Computed values

PBEsol gives LiAlPtSn (#216) (constrained to the LiMgPtSn lattice) a mean distance to the closest neighbouring atom of 2.778 Å and a mean Al-site bond distance (CN = 8) of 2.778 Å.
PBE+D3(BJ) predicts that tungsten disulfide (WS<sub>2</sub>) (#194) (ε<sub>biax</sub> = -1% in the (0001) plane) has a volume per atom of 17.1 Å³/atom. Experimentally, unstrained WS2 (P63/mmc) has a volume of 17.68 Å³/atom (diffraction).
PBE gives CdMg<sub>4</sub>S<sub>4</sub>Te (#160) (ε<sub>biax</sub> = -2% in the (0001) plane) a volume per atom of 24.8 Å³/atom.
AM05 predicts that MnAu<sub>2</sub> (#139) (ε<sub>biax</sub> = -3% in the (001) plane) has a calculated E<sub>gap</sub> of 0.00 eV.
r2SCAN predicts that NbMo<sub>3</sub> (#166) has a DOS within ~0.2 eV of E<sub>F</sub> of 0.449 states/eV per atom and an average band velocity magnitude at E<sub>F</sub> of 7.912 10⁵ m/s.
PBE0@PBE gives α-gallium nitride a calculated E<sub>gap</sub> of 3.57 eV. When it is measured, the band gap is 3.42 eV (wurtzite).
PBEsol gives Al6P5As (P-4m2) a calculated density of 2.603 g/cm^3, a mean distance to the closest neighbouring atom of 2.378 Å, an a-axis length of 3.892 Å, a c lattice constant of 16.50 Å and a mean Al-site bond distance (CN = 4) of 2.383 Å.
r2SCAN predicts that HfZr4S10 (R-3m) has a formation enthalpy of -1.52 eV per atom.